Experimentally, CsGeSe3 (Pna21) has a volume of 34.02 Å³/atom (293 K, diffraction). We ran DFT (r2SCAN) on CsGeSe3 in P-1 and found that its mean atomic volume is 34.5 Å³ per atom.

We ran DFT (r2SCAN) on Ta<sub>4</sub>Re in R-3m, #166 and found that its mean atomic volume is 17.2 Å³ per atom.

When ZrTiMoPd in F-43m is calculated with DFT (LDA), the mean atomic volume is 16.0 Å³ per atom.

Measurements on unstrained SiO2 (P3221) find a volume of 12.56 Å³/atom (diffraction). We ran hybrid DFT (HSE06) on SiO2 in C2 (-0.8% biaxial strain in the (010) plane) and found that its mean atomic volume is 15.3 Å³ per atom.

When LaAl<sub>3</sub> (lanthanum trialuminide) in R-3m, #166 is calculated with PET-OMat-S (machine-learned potential), the mean atomic volume is 21.3 Å³ per atom.

When Ti<sub>3</sub>Pt<sub>2</sub>CoAl<sub>3</sub> in P-62m, #189 is calculated with HISS, the mean atomic volume is 14.8 Å³ per atom.

When H<sub>2</sub>InBr<sub>5</sub> in P1, #1 is calculated with MACE-MPA-0+D3(BJ) (machine-learned potential), the mean atomic volume is 29.5 Å³ per atom.

When Ba2HgO3 in R-3m is calculated with SCAN+rVV10, the mean atomic volume is 22.4 Å³ per atom.

We ran r2SCAN+D3(BJ) on In<sub>3</sub>GaSbAs<sub>3</sub> in Amm2, #38 (+3.6% biaxial strain in the (100) plane) and found that its mean atomic volume is 29.6 Å³ per atom.

We ran DFT (LDA) on Cs<sub>2</sub>SnCd<sub>2</sub>Te<sub>4</sub> in C2/m, #12 and found that its mean atomic volume is 35.3 Å³ per atom.

When ordered W<sub>0.5</sub>Mo<sub>0.5</sub>O<sub>3</sub> in R3m, #160 is calculated with PET-MAD-S 1.6 (machine-learned potential), the mean atomic volume is 14.2 Å³ per atom.

We ran DFT (LDA) on CdZrNi<sub>2</sub> in P4/mmm, #123 and found that its mean atomic volume is 14.9 Å³ per atom.

When BaSrSn in F-43m, #216 is calculated with DFT (PBEsol), the mean atomic volume is 44.6 Å³ per atom.

We ran DFT (PBEsol) on Au<sub>2</sub>As in Fm-3m, #225 and found that its mean atomic volume is 19.7 Å³ per atom.

When RhAs<sub>2</sub> (rhodium diarsenide) in P2<sub>1</sub>/c, #14 is calculated with PET-OMat-S (machine-learned potential), the mean atomic volume is 17.9 Å³ per atom.

We ran DFT (LDA) on W<sub>3</sub>Ru in Fm-3m, #225 and found that its mean atomic volume is 14.9 Å³ per atom.

We ran DFT (r2SCAN) on Sn<sub>3</sub>Si<sub>4</sub>C<sub>3</sub> in R3m, #160 (+3% biaxial strain in the (0001) plane) and found that its mean atomic volume is 18.8 Å³ per atom.

We ran DFT (r2SCAN) on Cu<sub>2</sub>GeS<sub>3</sub> (copper germanium sulfide) in Imm2, #44 and found that its mean atomic volume is 18.3 Å³ per atom.

We ran DFT (PBEsol) on ZnSi<sub>3</sub> in P-6m2, #187 and found that its mean atomic volume is 14.3 Å³ per atom.

We ran vdW-DF2 on RaSr2Se3 in P-3m1 (+2% biaxial strain in the (11-20) plane) and found that its mean atomic volume is 37.0 Å³ per atom.

When Mg<sub>3</sub>Sc<sub>2</sub>Os in P4/mmm, #123 is calculated with DFT (r2SCAN), the mean atomic volume is 21.0 Å³ per atom.

Measurements on unstrained CdS (P63mc) find a volume of 25.12 Å³/atom (diffraction). When wurtzite cadmium sulphide (-1% uniaxial strain along [11-20]) is calculated with DFT (PBEsol), the mean atomic volume is 24.7 Å³ per atom.

When In<sub>2</sub>GaAl<sub>3</sub>Sb<sub>6</sub> in C222, #21 is calculated with PET-MAD-S 1.6 (machine-learned potential), the mean atomic volume is 31.1 Å³ per atom.

When AgLi<sub>4</sub>NBr<sub>2</sub> in R-3m, #166 is calculated with DFT (PBEsol), the mean atomic volume is 15.8 Å³ per atom.

When Ag<sub>5</sub>Au in Pmmm, #47 is calculated with r2SCAN+rVV10, the mean atomic volume is 17.0 Å³ per atom.

When SnPt<sub>3</sub>S<sub>6</sub>Se<sub>2</sub> in P3m1, #156 is calculated with HSE06+D3(BJ), the mean atomic volume is 18.8 Å³ per atom.

When BaY<sub>2</sub>S<sub>2</sub>Se<sub>2</sub> in Cccm, #66 is calculated with DFT (r2SCAN), the mean atomic volume is 32.1 Å³ per atom.

We ran MACE-MPA-0 (machine-learned potential) on RbLi7O4 in P-43m and found that its mean atomic volume is 10.8 Å³ per atom.

When Cu<sub>4</sub>SnSiS<sub>6</sub> in Cm, #8 is calculated with optB86b-vdW, the mean atomic volume is 18.9 Å³ per atom.

We ran DFT (r2SCAN) on YScTe in P4/nmm, #129 and found that its mean atomic volume is 25.1 Å³ per atom.

When NbPtAl<sub>2</sub> in P4/mmm, #123 (-1.5% uniaxial strain along [001]) is calculated with WC, the mean atomic volume is 15.4 Å³ per atom.

We ran hybrid DFT (HSE06) on YPtAs in P63mc and found that its mean atomic volume is 20.0 Å³ per atom.